First-principles data

1. Ge7Si in Amm2, +2% uniaxial strain along [010]: GFN1-xTB (tight binding) average volume per atom 24.2 Å³/atom
2. iron orthovanadate-II: r2SCAN0 (remark: not the ground state) calculated band-gap energy 4.09 eV [experiment: FeVO4 (phase I, P-1): band gap 2.1 eV]
3. Ga8P7As in F-43m, +2.25% biaxial strain in the (111) plane: HSE06@PBE calculated band-gap energy 1.68 eV
4. Ge3SiO8 in P2/m, +0.8% uniaxial strain along [001]: HSE06@PBE calculated band-gap energy 3.66 eV
5. HfO8TiV2 in Cmm2, +2% biaxial strain in the (010) plane: PBEsol average volume per atom 10.9 Å³/atom
6. GeSi3WZr in Amm2: PBEsol volumetric mass density 7.940 g/cc, avg. NN distance r_NN 2.698 Å, lattice constant a 4.669 Å, b lattice parameter 4.668 Å, lattice constant c 8.290 Å, average of the 10 shortest interatomic distances from the Zr site 2.724 Å
7. rutile tin(IV) oxide in P42/mnm, started as Pnnm: r2SCAN modulus of rigidity (Hill average) 98.18 GPa, Hill-averaged Young's modulus 254.4 GPa, C11 253.9 GPa, C12 174.7 GPa, C13 151.9 GPa, C33 437.7 GPa [experiment: shear modulus 101.8 GPa (cassiterite (rutile structure), 298 K, isotropic average), Young's modulus 263 GPa (298 K), C11 261.7 GPa (cassiterite (rutile structure), 298 K), C12 177.2 GPa (single crystal), C13 155.5 GPa (cassiterite (rutile structure), 298 K), C33 449.6 GPa (cassiterite (rutile structure), 298 K)]
8. bismuth(III) chloride, two-dimensional structure, +2.4% biaxial strain in its plane: PBEsol avg. NN distance r_NN 2.730 Å, out-of-plane distance between the outermost atoms 3.079 Å, shortest Cl nearest-neighbour distance 2.730 Å, maximum first-shell Cl–neighbour separation r_max 2.730 Å